Calculated properties

trigonal TaWC [#156] / PET-MAD-S 1.6 (machine-learned potential) (remark: without LO-TO splitting) / highest optical phonon frequency at Γ 643 cm-1
MgZnSSe [R3m] / PET-OMAD-S (machine-learned potential) (remark: without LO-TO splitting) / highest optical phonon frequency at Γ 346 cm-1
hcp magnesium [#194], ε_biax = +4.5% in the (10-10) plane / DFT-r2SCAN (remark: without LO-TO splitting) / highest optical phonon frequency at Γ 223 cm-1; vs lab value: unstrained Mg (hcp, P63/mmc): highest zone-centre phonon 7.23 THz (290 K, Γ3+ mode, from force-constant fit to measured phonon data)
trigonal BaCd2P2 [#164] / DFT-PBEsol (remark: without LO-TO splitting) / highest optical phonon frequency at Γ 257 cm-1; vs lab value: highest zone-centre phonon 262 cm⁻¹ (powder, Raman)
cubic cadmium fluoride, pressurized to 9 GPa / DFT-PBEsol (remark: without LO-TO splitting) / highest optical phonon frequency at Γ 345 cm-1; vs lab value: CdF2 (Fm-3m) at ambient pressure: highest zone-centre phonon 315 cm⁻¹ (300 K, Raman scattering)
2H-silicon carbide [#186], (0001) in-plane biaxial strain of +3%, no out-of-plane cell relaxation / DFT-PBEsol (remark: without LO-TO splitting) / highest optical phonon frequency at Γ 796 cm-1; vs lab value: unstrained SiC (3-layer polytype, F-43m): highest zone-centre phonon 795 cm⁻¹ (Raman)
trigonal CaMg2P2 [#164] / DFT-PBEsol (remark: without LO-TO splitting) / highest optical phonon frequency at Γ 328 cm-1
trigonal GaBP2 [#156], pressurized to 3 GPa / DFT-PBEsol (remark: without LO-TO splitting) / highest optical phonon frequency at Γ 723 cm-1
tetragonal TiTa2NbGe4 [#119] / PET-OMAD-S (machine-learned potential) (remark: without LO-TO splitting) / highest optical phonon frequency at Γ 271 cm-1
zinc-blende AlAs [F-43m], +1.5% biaxial strain in the (110) plane / DFT-PBEsol (remark: without LO-TO splitting) / highest optical phonon frequency at Γ 348 cm-1; vs lab value: unstrained AlAs (zinc blende, F-43m): highest zone-centre phonon 363 cm⁻¹ (Raman)
rhombohedral ordered Hg0.5Mg0.5S [#160] / PET-OMAD-S (machine-learned potential) (remark: without LO-TO splitting) / highest optical phonon frequency at Γ 327 cm-1
YAg2Sn [Fm-3m] / DFT-PBEsol (remark: without LO-TO splitting) / highest optical phonon frequency at Γ 156 cm-1
ScAgSn [F-43m] / PET-OMAD-S (machine-learned potential) (remark: without LO-TO splitting) / highest optical phonon frequency at Γ 205 cm-1
orthorhombic CaGa [#63] / DFT-PBEsol (remark: without LO-TO splitting) / highest optical phonon frequency at Γ 217 cm-1
hexagonal Sn (tin) [#194] / DFT-PBEsol (remark: without LO-TO splitting) / highest optical phonon frequency at Γ 188 cm-1; vs lab value: Sn (beta-Sn, body-centred tetragonal, I41/amd): highest zone-centre phonon 125.1 cm⁻¹ (300 K, Raman scattering)
tetragonal TiMo2 [#139] / PET-OMat-S (machine-learned potential) (remark: without LO-TO splitting) / highest optical phonon frequency at Γ 252 cm-1
rhombohedral MoTaC2 [#160] / PET-MAD-S 1.6 (machine-learned potential) (remark: without LO-TO splitting) / highest optical phonon frequency at Γ 614 cm-1
delafossite copper indium oxide, pressurized to 9 GPa / DFT-PBEsol (remark: without LO-TO splitting) / highest optical phonon frequency at Γ 708 cm-1; vs lab value: CuInO2 (3-layer polytype, R-3m) at ambient pressure: highest zone-centre phonon 678 cm⁻¹ (powder, Raman)
Heusler LuCu2In [#225] / DFT-PBEsol (remark: without LO-TO splitting) / highest optical phonon frequency at Γ 164 cm-1
theta-tantalum nitride [#187], uniaxial [1-100] strain of +2.25% / PET-OMat-S (machine-learned potential) (remark: without LO-TO splitting) / highest optical phonon frequency at Γ 520 cm-1
CsCl-type cesium bromide, pressurized to 8 GPa / DFT-PBEsol (remark: without LO-TO splitting) / highest optical phonon frequency at Γ 128 cm-1; vs lab value: CsBr (Pm-3m) at ambient pressure: highest zone-centre phonon 76.39 cm⁻¹ (measured phonon dispersion)
tetragonal TiTaW2 [#123] / EAM (force field) (remark: without LO-TO splitting) / highest optical phonon frequency at Γ 273 cm-1
trigonal BaAlGeH [#156], pressurized to 2 GPa / DFT-PBEsol (remark: without LO-TO splitting) / highest optical phonon frequency at Γ 1258 cm-1; vs lab value: BaAlGeH (P3m1) at ambient pressure: highest zone-centre phonon 1250 cm⁻¹ (powder, infrared and inelastic neutron scattering)
TiSiC2 [P3m1], -2% uniaxial strain along [0001] / DFT-PBEsol (remark: without LO-TO splitting) / highest optical phonon frequency at Γ 725 cm-1
MgCN2 [R-3m] / DFT-PBEsol (remark: without LO-TO splitting) / highest optical phonon frequency at Γ 2145 cm-1
tetragonal Co2HfSi2 [#139] / DFT-PBEsol (remark: without LO-TO splitting) / highest optical phonon frequency at Γ 535 cm-1
Cr3Si [Pm-3n] / DFT-PBEsol (remark: without LO-TO splitting) / highest optical phonon frequency at Γ 427 cm-1
rock-salt potassium iodide, pressurized to 2 GPa / DFT-PBEsol (remark: without LO-TO splitting) / highest optical phonon frequency at Γ 130 cm-1; vs lab value: KI (Fm-3m): highest zone-centre phonon 101 cm⁻¹ (film, far-infrared transmission)
rock-salt lanthanum monoselenide [#225] / DFT (LDA) (remark: without LO-TO splitting) / highest optical phonon frequency at Γ 193 cm-1
YGaN2 [P-4m2] / DFT-PBE (remark: without LO-TO splitting) / highest optical phonon frequency at Γ 584 cm-1
L21 ScCu2Al / PET-OMAD-S (machine-learned potential) (remark: without LO-TO splitting) / highest optical phonon frequency at Γ 281 cm-1
AlB2-type zirconium diboride [#191], ε_biax = -2.4% in the (11-20) plane / DFT-r2SCAN (remark: without LO-TO splitting) / highest optical phonon frequency at Γ 846 cm-1